Task: estimate the r2SCAN result for CsVMo2O8 (P-3m1).
Answer: cell parameter a 5.703 Å, lattice constant c 8.006 Å, mass density 3.709 g/cm3, mean distance to the closest neighbouring atom 1.904 Å and shortest nearest-neighbor distance 1.726 Å
In experiments on CsVMo2O8 (P-3m1), a = 5.662, c = 7.976 Å (diffraction).

Q: What does LDA give for the (110) surface of Zr6C3N2 (C2/m) (4.7 Å film)?
A: The workfunction is 3.21 eV.

Task: estimate the PBEsol result for ordered Ba0.5Ca0.5AuBi (C2/m).
Answer: density of electronic states g(E) within roughly 0.4 eV on either side of the Fermi level 0.153 states/eV per atom

Q: What does r2SCAN give for YRhSb (F-43m)?
A: The density of electronic states g(E) within roughly 0.4 eV on either side of the Fermi level is 0.871 states/eV per atom.

Task: estimate the HISS result for a vanadium substitutional on niobium in TaNb2W4Mo (Pmmm) (1/8 substitution).
Answer: density of electronic states g(E) within roughly 0.4 eV on either side of the Fermi level 0.455 states/eV per atom

Q: What does HISS give for the (100) surface of Rb2NaMnF6 (I4/mmm) (5.9 Å film) (remark: doubtful: it includes the strain energy of another functional's geometry)?
A: The E_surf is 0.39 J/m2.

Q: What does MACE-MPA-0 (machine-learned potential) give for L12 AgCu3 (Pm-3m)?
A: The frequency of the lowest Γ-point optical mode (negative values denote imaginary frequencies) is 117.3 cm-1.

Task: estimate the r2SCAN+D3(BJ) result for the (010) surface of Sc6PAs5 (C2/m) (5.7 Å film).
Answer: workfunction 4.33 eV

Q: What does OFR2 give for neutral Ca_i in CaCuSn (Pnma) (24-atom supercell, referenced to the pure elements) (remark: doubtful: it includes the strain energy of another functional's geometry)?
A: The energy of formation is 2.38 eV.

Task: estimate the HSE06 result for Pb_Ba in rhombohedral barium cyanamide (1/12 substitution).
Answer: cell parameter a 15.08 Å, lattice constant c 7.385 Å, average distance from the impurity site to the 10 nearest atoms 2.949 Å and ΔV/V (per-atom volumes) -0.450 %

Task: estimate the SCAN+rVV10 result for the Al2SiS(110) surface (I-42d) (3.9 Å slab) (remark: doubtful: it includes the strain energy of another functional's geometry).
Answer: E_surf 0.73 J/m2

Q: What does r2SCAN+rVV10 give for the KFeMo2O8(10-10) surface (P-3m1) (9.8 Å slab)?
A: The ionisation energy is 5.87 eV.

Task: estimate the TM result for a sheet of VSe5.
Answer: spin polarisation of the electronic states near the Fermi level 32.12 % and largest on-site spin moment 1.120 Bohr magnetons

Q: What does HSE06 give for the ordered Mg0.5Cd0.25Zn0.25O(11-20) surface (P3m1) (6.7 Å slab)?
A: The ionisation energy is 6.43 eV.

Task: estimate the r2SCAN result for Cu2In3Ga3P4S4 (I222).
Answer: me* 0.12 m_0

Task: estimate the r2SCAN result for Zr3TiMoC4 (Cm).
Answer: density of electronic states g(E) within roughly 0.4 eV on either side of the Fermi level 0.421 states/eV per atom and formation energy referenced to the I4/m phases of Ti4MoC4 and Zr4MoC4 34.37 meV/atom

Q: What does r2SCAN give for the (11-20) surface of SrCuO6I (P312) (5.1 Å film)?
A: The E_vac − E_CBM is 5.50 eV.

Task: estimate the r2SCAN result for MgCd3S4 (P-43m).
Answer: B0 60 GPa

Q: What does r2SCAN+SOC give for Ba2Ir3RhGa10 (Cm) (remark: doubtful: it includes the strain energy of another functional's geometry)?
A: The formation energy from the elements is -0.57 eV/atom.

Task: estimate the AM05 result for the LaPdAg2In4(10-10) surface (R-3m) (6.7 Å slab).
Answer: density of electronic states g(E) within roughly 0.2 eV on either side of the Fermi level 0.587 states/eV per atom

Q: What does rVV10 give for Zr2TiSn2Se10 (C2/m)?
A: The formation energy from the elements is -0.83 eV/atom.

Task: estimate the PBEsol result for LaZnGe2 (Cmcm).
Answer: B0 79 GPa

Q: What does r2SCAN give for the (100) surface of BaGaSbF (P4/nmm) (4.8 Å film)?
A: The workfunction is 3.64 eV.

Task: estimate the r2SCAN result for a neutral O vacancy (site 2 of 5) in H4MnPO5F (P-1) (24-atom cell).
Answer: total magnetic moment per cell 10 Bohr magnetons and largest on-site spin moment 4.370 Bohr magnetons

Task: estimate the SevenNet-l3i5 (machine-learned potential) result for HfFe4Ge2 (P4_2/mnm).
Answer: C44 55.59 GPa, polycrystalline Poisson's ratio ν (Hill average) 0.385, polycrystalline P-wave velocity 4.481 km s⁻¹, transverse elastic wave velocity in the polycrystal 1.938 km s⁻¹ and elastic Debye temperature θD 275.9 K

Task: estimate the r2SCAN+rVV10 result for the CsPo(11-20) surface (P6_3/mmc) (9.3 Å slab) (remark: doubtful).
Answer: workfunction 3.21 eV

Q: What does SOGGA give for the CsHg2InSe4(100) surface (I222) (13.7 Å slab) (remark: doubtful: it includes the strain energy of another functional's geometry)?
A: The E_surf is 0.29 J/m2.

Q: What does r2SCAN give for neutral V_C (site 3 of 6) in Hf3ZrC3N (Cm) (48 atoms/cell)?
A: The density of electronic states g(E) within roughly 0.4 eV on either side of the Fermi level is 0.177 states/eV per atom.

Task: estimate the r2SCAN result for RhNi3 (P63/mmc).
Answer: mean atomic volume 11.5 Å³/atom

Q: What does SOGGA11 give for TaW2SnS8 (Imm2)?
A: The density of electronic states g(E) within roughly 0.4 eV on either side of the Fermi level is 0.208 states/eV per atom.

Q: What does PET-OMat-S (machine-learned potential) give for the ordered Sr1.5Ca0.5Zn(110) surface (P4/mmm) (10.9 Å slab)?
A: The E_surf is 0.40 J/m2.

Task: estimate the mTASK result for SiSSe (P21/c).
Answer: calculated electronic band gap 4.40 eV